DFT results

According to r2SCAN+rVV10, BaNi2Ge2O7 (space group I4/mmm) (remark: not the ground state) has a calculated band-gap energy of 0.3 eV. According to PET-MAD-S 1.6 (machine-learned potential), Sr2Ag2SiGe (space group P4mm) has a c44 of 31.41 GPa, a Poisson's ratio (Hill) of 0.270, a longitudinal sound speed in the polycrystalline material of 3.889 km s⁻¹, a shear sound speed (polycrystalline) of 2.184 km s⁻¹ and a θD from the mean sound velocity of 248.4 K. At the HSE06 level, NaRhS2 (space group R-3m) shows a volume per atom of 18 Å³ per atom. At the OFR2 level, SiSe2 (space group I-42d) (+2.4% (001) biaxial strain) shows a volume per atom of 26 Å³ per atom. In experiments on unstrained SiSe2 (Ibam), the volume is 28.28 Å³/atom (diffraction). According to GGA-PBEsol, WRu5Si4 (space group P4/mmm) has a c44 of 92.54 GPa, a Poisson's ratio (Hill) of 0.313, a longitudinal sound speed in the polycrystalline material of 6.599 km s⁻¹, a shear sound speed (polycrystalline) of 3.443 km s⁻¹ and a θD from the mean sound velocity of 491.3 K. At the HSE06 level, Ba2AuInO4 (space group P4/mmm) shows a calculated band-gap energy of 2.8 eV. At the vdW-DF2 level, ordered Sn0.5Ge0.5S0.25Te0.5Se0.25 (space group Pm) shows an enthalpy of formation of -0.3 eV/atom. At the PET-OMAD-S (machine-learned potential) level, RbScO2 (space group P63/mmc) (uniaxial strain ∥ [1-100]: +2%) shows a volume per atom of 15 Å³ per atom. As measured, unstrained RbScO2 (P63/mmc) has a volume of 14.63 Å³/atom (diffraction). According to HSE12s, CaAlSb (space group I4/mmm) (at the lattice parameters of CaMgSb) has a calculated band-gap energy of 0.0 eV. According to HSE06, BaAgAuSiSe4 (space group C2) has an enthalpy of formation of -0.9 eV/atom. At the HSEsol level, TaSi2C3 (space group P3m1) (uniaxial strain ∥ [0001]: +2%) shows a calculated band-gap energy of 0.0 eV. At the MACE-MPA-0 (machine-learned potential) level, NaLiCd3O4 (space group Cm) (remark: without LO-TO splitting) shows a top zone-centre optical mode of 498 cm^-1. At the PET-OMat-S (machine-learned potential) level, Li2AlGaI8 (space group C2) shows a polycrystalline shear modulus in the Voigt-Reuss-Hill approximation of 2.43 GPa, a Hill-averaged Young's modulus of 6.01 GPa, an ω_max(Γ) of the simulation cell of 329.4 cm^-1, an alloy formation enthalpy from the I-4 parent compounds LiGaI4 and LiAlI4 of 0.005 meV per atom, a Poisson's ratio (Hill) of 0.235 and a longitudinal sound speed in the polycrystalline material of 1.423 km s⁻¹. At the HSE06+D3 level, C3BrN (space group P21/m) shows a volume per atom of 20 Å³ per atom. According to r²SCAN, Cr2CSn (space group P63/mmc) has a calculated band-gap energy of 0.0 eV. According to GGA-PBEsol, ordered YSi0.75Ge1.25 (space group C2) has a bulk elastic modulus of 82 GPa.